BiGeRb [No. 186]; r²SCAN; bulk modulus 25 GPa
HgNaSe [No. 12], +1% uniaxial strain along [001]; r²SCAN; calculated lowest direct bandgap 1.675 eV
EuIn2Ni2 [No. 12]; PET-OMat-S (machine-learned potential); lowest zone-center optical phonon frequency (negative if imaginary) 72.48 cm^-1
As2SbSn [No. 160]; HSE (remark: doubtful: it includes the strain energy of another functional's geometry); ΔE_f 0.10 eV per atom
Au2PRbSe4 [No. 23], +1.5% biaxial strain in the (001) plane; HSE; lattice parameter a 6.533 Å; cell length b 8.654 Å; unit-cell edge length c 8.914 Å; theoretical density 5.445 g/cm^3; average nearest-neighbour interatomic distance 2.464 Å; smallest first-neighbour distance of selenium 2.237 Å
BaAgBiTe3 [P21/m]; PET-MAD-S 1.6 (machine-learned potential); bulk modulus 31 GPa
Al2BaNbO6 [No. 121], at 4 GPa; GGA-PBEsol; V/N 10.3 Å³/atom
C17H10N5O8Te4 [No. 2]; DD-r2SCANH (remark: doubtful: the k-mesh, or the interpolation on it, may be too coarse); calculated energy gap 1.39 eV
HgCd3Se2Te2 [R3m], -1% biaxial strain in the (10-10) plane; HSE; lattice parameter a 4.521 Å; unit-cell edge length c 43.61 Å; theoretical density 6.200 g/cm^3; average nearest-neighbour interatomic distance 2.703 Å; smallest first-neighbour distance of tellurium 2.787 Å; maximum distance from Te to its first-shell neighbors 2.832 Å
PtSe4Sn [No. 12]; rev-vdW-DF2; V/N 23.8 Å³/atom
CdO4Pb2Zn [No. 44]; HSE (remark: doubtful: it relaxed to a cell whose proportions differ from the given one's by over 8%); V/N 21.0 Å³/atom
scheelite-type calcium molybdenum oxide [No. 88], +1.6% biaxial strain in the (100) plane, other dimensions held; HSE; calculated energy gap 5.06 eV; vs observed: unstrained CaMoO4 (I41/a): band gap 4.76 eV (single crystal, optical absorption edge)